## Li₄GdCu₅Cd₂ (P4/mbm)
PBE+U results
largest single-site spin moment (m_max): 7.090 μ_B

## ordered K₀.₅Rb₁.₅NiO₂ (Amm2), +2.4% isotropic strain within the (001) plane
r2SCAN meta-GGA results
largest single-site spin moment (m_max): 1.280 μ_B

## VTe2, sheet
DFT-LDA results
largest single-site spin moment (m_max): 0.727 μ_B

## Cs₄MgCo₃F₁₂ (Im3̄m)
PBE+U results
largest single-site spin moment (m_max): 2.810 μ_B

## KFeSe₂ (C2/c), +2% isotropic strain within the (001) plane
DFT-LDA results
largest single-site spin moment (m_max): 2.876 μ_B
expt.: unstrained KFeSe2 (C2/c): ordered moment = 3 μB (for Fe, moment perpendicular to chain)

## Mn2Sb2O7 (Fd-3m)
PBE+U results
largest single-site spin moment (m_max): 4.660 μ_B

## CdMn₃Se₄ (P3̄m1), at 1.5 GPa
DFT (PBE) results
largest single-site spin moment (m_max): 4.051 μ_B

## ErAgOS (I4̄m2)
r2SCAN meta-GGA results
largest single-site spin moment (m_max): 2.921 μ_B

## Ni₄TiPbO₈ (F4̄3m), constrained to the Ni₄TiGeO₈ lattice
DFT (PBEsol) results
largest single-site spin moment (m_max): 1.407 μ_B

## rutile FeF2 (P42/mnm), -0.5% uniaxial strain along [001]
DFT (PBE) results
largest single-site spin moment (m_max): 3.602 μ_B
E_strain: 0.109 meV/atom
uniaxial stress (tension positive): -0.446 GPa
expt.: unstrained FeF2 (rutile, P42/mnm): ordered moment = 3.93 μB (single crystal, for Fe, high-energy nonresonant magnetic x-ray diffraction)

## KAg₃Mn₄F₁₂ (Amm2)
r2SCAN meta-GGA results
largest single-site spin moment (m_max): 4.600 μ_B

## ordered NiZr₀.₅Ti₀.₅O₃ (R3)
PW91 results
largest single-site spin moment (m_max): 1.577 μ_B